[r2SCANh] In2BaO4 [#14], at the r²SCAN equilibrium geometry: calculated direct gap Eg^dir = 2.60 eV; vs measured: band gap = 2.8 eV (monoclinic, powder, diffuse reflectance)
[vdW-DF-cx] β-PbO2 [P42/mnm]: a = 5.008 angstrom, c-axis lattice parameter = 3.432 angstrom; vs measured: a = 4.946, c = 3.379 Å (rutile)
[revPBE+D3] B2 RhSc [#221]: average volume per atom = 15.9 Å3/atom; vs measured: volume = 16.45 Å³/atom (diffraction)
[BLYP] portlandite (CaO2H2) (remark: the highest of several in any direction): zone-center LO phonon frequency = 3700 cm^-1
[rVV10] tetragonal Mo2N: formation energy per atom = -0.26 eV per atom; vs measured: formation enthalpy = -0.283 eV per atom (at 298 K, by combustion calorimetry)
[DFT-HSE06] CdTl4I6 [#128], r2SCAN+rVV10 optimized structure: calculated band gap Eg = 2.63 eV; vs measured: band gap = 2.8 eV
[an optimally tuned hybrid with spin-orbit coupling] cubic SnCsCl3, r2SCAN+rVV10 optimized structure: calculated direct gap Eg^dir = 1.21 eV; vs measured: band gap = 2.83 eV (cubic perovskite, powder, 300 K, UV-visible diffuse reflectance)
[LC-ωPBE] Pb2MnO4 [P-421c], on the r2SCAN+U structure: calculated band gap Eg = 7.25 eV
[HSE06+D3] Ti2Na2Sb2O [#139]: average volume per atom = 19.1 Å3/atom; vs measured: volume = 20.40 Å³/atom (diffraction)
[RPBE] half-Heusler HfCoSb [F-43m]: average volume per atom = 19.1 Å3/atom
[MS2] chalcopyrite ZnSnAs2 [I-42d]: average volume per atom = 25.2 Å3/atom; vs measured: volume = 25.04 Å³/atom (diffraction)
[DFT-PBE] Na [Im-3m]: incompressibility = 8 GPa; vs measured: bulk modulus = 6.7 GPa (from measured elastic constants)
[HSEsol] hcp Zn [P63/mmc]: incompressibility = 77 GPa; vs measured: bulk modulus = 69.4 GPa
[PET-OMat (a learned potential that was trained on PBE), at its own relaxed structure and not DFT's] Heusler VRu2Si: average volume per atom = 13.1 Å3/atom
[revTPSS] iseite (Mo3Mn2O8): net spin moment = 0.00 μB per atom
[BLYP] 1T-VSe2 (remark: it relaxed far from the starting structure; without LO-TO splitting): top zone-centre optical mode = 281 cm^-1
[revPBE] Y-124 (Cu4YBa2O8): average volume per atom = 14.3 Å3/atom; vs measured: volume = 13.49 Å³/atom (295 K, diffraction)
[HSEsol] AlBr3 [#14] (remark: it relaxed far from the starting structure): calculated band gap Eg = 5.46 eV
[PBE+D3] LaCsP4O12 [#4]: formation energy per atom = -2.49 eV per atom
[PBE+D3] NaCl-type NaI: a = 6.359 angstrom; vs measured: a = 6.47 Å (fcc, 298 K)
[PBE+D3] olivine-type Cd2GeO4: a = 11.250 angstrom, b = 6.631 angstrom, c-axis lattice parameter = 5.252 angstrom; vs measured: a = 11.12, b = 6.57, c = 5.19 Å (diffraction, on the paper's own axes)
[DFT-PBEsol] TiOCl [#59]: Ti spin magnetic moment ms = 0.00 μB
[DFT-r2SCAN] orthorhombic CrAg2O4: average volume per atom = 13.7 Å3/atom; vs measured: volume = 13.99 Å³/atom (diffraction)
[HSEsol] Mo2Bi2O9 [#14]: calculated band gap Eg = 3.79 eV; vs measured: band gap = 3.1 eV
[rVV10] V2ZnBa2O8 [#14]: average volume per atom = 15.5 Å3/atom; vs measured: volume = 15.12 Å³/atom (diffraction)
[r2SCAN+rVV10] EuK2GeSe5 [#14]: a = 11.747 angstrom, b = 9.885 angstrom, c-axis lattice parameter = 8.801 angstrom, angle between the a and c axes = 90.51 deg
[HSE06+D3] LaOBr [P4/nmm]: calculated direct gap Eg^dir = 5.07 eV; vs measured: optical gap = 5.35 eV (powder, diffuse reflectance edge)
[BEEF-vdW] γ-CuBr [F-43m]: transverse optical phonon frequency at the Γ point = 103 cm^-1; vs measured: zone-centre TO phonon = 121 cm⁻¹ (zinc blende, 190 K, Raman)
[DFT-r2SCAN] BiTl2P2S7 [#15]: calculated band gap Eg = 2.40 eV
[r2SCAN+D4] L12 Ni3Fe [#221]: orientation-averaged shear modulus G = 108 GPa, tensile modulus (isotropic) = 277 GPa, Poisson's ratio (polycrystalline average) = 0.286, single-crystal elastic constant C11 = 304 GPa, single-crystal elastic constant C12 = 172 GPa, single-crystal elastic constant C13 = 172 GPa; vs measured: C11 = 250.8 GPa (rectangular parallelepiped resonance), C12 = 148 GPa (298 K)
[BEEF-vdW] SiI4 [#205]: a = 12.741 angstrom; vs measured: a = 12.01 Å (cubic)
[DFT-PBE] MgZn2-type Mn2Hf: a = 4.896 angstrom; vs measured: a = 5.007, c = 8.237 Å (MgZn2 type (C14))